Q: What does PET-OMAD-S+D3(BJ) (machine-learned potential) give for tantalum pentoxide (Ta2O5) [Pbam] (+1% uniaxial strain along [100]) (remark: doubtful: it relaxed to a cell whose proportions differ from the given one's by over 8%)?
A: The cell volume per atom is 16.5 Å³/atom.
Experiment gives unstrained Ta2O5 (Pmmm) a volume of 12.73 Å³/atom (diffraction).

Q: What does GGA-PBEsol give for Pd2Fe7 [P-3m1]?
A: The mass per unit volume is 9.114 g cm⁻³, the mean distance to the closest neighbouring atom is 2.466 angstrom, the cell length a is 4.106 angstrom, the lattice parameter c is 7.535 angstrom and the average distance from the Pd site to its 8 nearest neighbors is 2.528 angstrom.

Task: estimate the GW (G₀W₀@PBE) result for titanium carbide (TiC) [P-6m2] (on the lattice of WC).
Answer: computed bandgap 0.00 eV

Task: estimate the DFT-LDA result for Mg2SiSe4 [Fd-3m] (remark: doubtful: the gap is so narrow that the bands may be crossed or inverted).
Answer: computed bandgap 0.11 eV

Task: estimate the r²SCAN result for Cu3RhTiHf [P4mm].
Answer: computed bandgap 0.00 eV

Q: What does rVV10 give for ScLaH2I4 [C2/m]?
A: The computed bandgap is 2.18 eV.

Q: What does PBEsol+DMFT give for CuRu9Fe2 [P4/mmm]?
A: The largest persistent d-electron local moment in the paramagnet is 0.843 Bohr magnetons, the max. d-shell μ_inst is 2.091 Bohr magnetons and the quasiparticle mass enhancement 1/Z is 1.492.

Q: What does rSCAN give for Mn3CoIn4 [P4/mmm]?
A: The magnetization M is 1.34 μB/atom.

Task: estimate the GGA-PBEsol result for sodium tantalate (NaTaO3) [Pnma] (at 3 GPa).
Answer: cell volume per atom 12.4 Å³/atom
When NaTaO3 (Pnma) at ambient pressure is measured, the volume is 11.74 Å³/atom (diffraction).

Task: estimate the AM05 result for InAgSr6 [I4/mmm].
Answer: N(E) within ~0.2 eV of E_F 0.945 states/eV per atom

Q: What does DFT-LDA give for Ge2Si3C7 [Amm2] (at 2 GPa)?
A: The computed bandgap is 0.00 eV.

Q: What does HSE give for AlCu2Sr2 [R-3m] (+2.4% biaxial strain in the (0001) plane)?
A: The computed bandgap is 0.00 eV.

Task: estimate the mBEEF result for LiRbCsSb [P21/m].
Answer: E_f -0.55 eV atom⁻¹

Q: What does GGA-PBEsol give for InKS2 [C2]?
A: The m_e* is 0.36 mₑ.

Q: What does r²SCAN give for Ti6Ge2Pt [P-62m]?
A: The cell volume per atom is 16.4 Å³/atom.

Task: estimate the PET-OMat-S (machine-learned potential) result for hcp Ar [P63/mmc] (remark: doubtful: it includes the strain energy of another functional's geometry).
Answer: ΔE vs. FCC 0.38 meV/atom

Q: What does r²SCAN give for GaCoFeV [F-43m] (remark: doubtful)?
A: The N(E) within ~0.2 eV of E_F is 0.618 states/eV per atom, the ⟨v_F⟩ is 2.095 10⁵ m/s, the spin polarization near the Fermi level is 57.29 % and the maximum spin magnetic moment on a single atom is 1.139 Bohr magnetons.

Task: estimate the HSE result for ordered Cd0.6Zn0.4S0.2Te0.8 [R3m].
Answer: computed minimum direct energy gap 0.988 eV and m_h* (harmonic average over directions) 0.274 mₑ

Q: What does PBEsol0 give for C11H15CuCl2N2O2 [P1] (on the lattice of C11H15AuCl2N2O2)?
A: The computed minimum direct energy gap is 2.228 eV.

Q: What does HISS give for Mn2GeBr6 [C2/m]?
A: The m_e* is 0.59 mₑ.

Q: What does HSE give for Li2SrAsP [I4mm] (remark: doubtful: it includes the strain energy of another functional's geometry)?
A: The E_f is -0.94 eV atom⁻¹.

Q: What does GLLB-SC give for ordered GaTe0.25Se0.75 [R3m]?
A: The m_h* (harmonic average over directions) is 0.364 mₑ.

Q: What does r2SCAN+D3(BJ) give for HfSe2 [Pnma]?
A: The θ_D from elastic constants is 214.6 K.

Q: What does AM05 give for FeRe5 [Cmmm]?
A: The magnetization M is 0.19 μB/atom.